Stillinger-Weber (force field) gives Hg3Cd4SeTe6 (R3m) an elastic stiffness constant C44 of 16.51 GPa.
HSE06@PBE gives ordered Ge0.5Si0.5O2 (P21) (+1% uniaxial strain along [100]) a calculated direct gap E_g,dir of 5.902 eV.
HSEsol predicts that SnCaO2 (P4mm) has a calculated band gap E_g of 2.33 eV.
GFN1-xTB (tight binding) predicts that ordered In0.8Ga0.2P0.6As0.4 (R3m) has a frequency of the lowest Γ-point optical mode (negative values denote imaginary frequencies) of 23.55 1/cm.
revPBE gives HfSnO4 (P-4m2) a formation energy from the elements of -2.31 eV per atom.
DFT (LDA) gives a sheet of Cu2Sb2Se5 (+2% biaxial strain in its plane) a near-Fermi-level density of states (DOS, window half-width ≈ 0.2 eV) of 0.676 states/eV per atom.
PET-OMat-S (machine-learned potential) predicts that CSi7 (P3m1) (at 1.5 GPa) has a V/N of 17.5 Å3/atom.
GFN1-xTB (tight binding) gives MoW2S9 (Cmmm) (at 1 GPa) a near-Fermi-level density of states (DOS, window half-width ≈ 0.4 eV) of 0.501 states/eV per atom.
GFN1-xTB (tight binding) gives ordered Si0.5Ge0.5 (P3m1) a V/N of 23.1 Å3/atom.
DFT (PBE) predicts that YIn2GaO6 (R3) (-2% uniaxial strain along [1-100]) has a strain energy of 2.690 meV atom⁻¹ and a stress along the uniaxial loading direction (positive for tension) of -3.425 GPa.
DFT (LDA) predicts that ZrI4 (P-43m) (+1% biaxial strain in the (001) plane) has a hole effective mass (harmonic mean over directions) of 0.991 m0, a strain energy of 0.320 meV atom⁻¹ and an average in-plane stress (tensile positive) of 0.154 GPa.
DFT (PBE) gives Zr3O (R-3c) a DOS at the Fermi level of 0.394 states/eV per atom.
DFT (PBEsol) gives Au3RbPI (P3m1) (+1.5% shear strain between [11-20] and [0001]) (remark: doubtful) a minimum first-shell coordination distance d_min of I of 2.801 Å and a longest I bond length in the first coordination shell of 2.824 Å.
SevenNet-l3i5 (machine-learned potential) predicts that NiCoIrW (Pmmm) has a formation energy from the elements of -0.12 eV per atom.
MACE-MPA-0+D3(BJ) (machine-learned potential) gives SnTiS3Se (P3m1) (+0.8% biaxial strain in the (0001) plane) (remark: without LO-TO splitting) a highest Γ-point phonon frequency of 349 1/cm.
HSEsol predicts that hafnium(IV) silicate (HfSiO4) (P-6m2) has a calculated band gap E_g of 6.38 eV. Measurements on HfSiO4 (amorphous) find a band gap of 6.0 eV.
MACE-MPA-0 (machine-learned potential) predicts that RuPbSr2O6 (I4/m) has a frequency of the lowest Γ-point optical mode (negative values denote imaginary frequencies) of -110.4 1/cm.
DFT (r2SCAN) gives GeSi2O6 (C222) (+3.6% biaxial strain in the (100) plane, other dimensions held) an average nearest-neighbor distance of 1.647 Å, a minimum first-shell coordination distance d_min of O of 1.630 Å and a longest O bond length in the first coordination shell of 1.754 Å.
DFT (PBE) predicts that molybdenum diphosphide (MoP2) (C2/m) (+1.12% shear strain between [010] and [001]) has a near-Fermi-level density of states (DOS, window half-width ≈ 0.2 eV) of 0.247 states/eV per atom, a strain energy of 0.499 meV atom⁻¹ and a shear stress of 0.961 GPa.
DFT (PBEsol) predicts that CoAg (P-6m2) has a formation energy from the elements of 0.46 eV per atom.
WC predicts that SiO2 (P6222) (+0.75% uniaxial strain along [1-100]) has a calculated direct gap E_g,dir of 6.423 eV. In the lab, unstrained SiO2 (P42/mnm) shows an optical gap of 8.75 eV (single crystal, 290 K, optical absorption threshold).
DFT (PBEsol) gives MnB4 (Immm) (spins alternating (001) planes) (remark: doubtful) a near-Fermi-level density of states (DOS, window half-width ≈ 0.4 eV) of 0.174 states/eV per atom.
DFT (PBEsol) predicts that AlBiLa2O6 (P4/mmm) has a formation energy from the elements of -2.43 eV per atom.
GFN1-xTB (tight binding) gives ordered Sn0.125Si0.375Ge0.5 (Amm2) a V/N of 24.1 Å3/atom.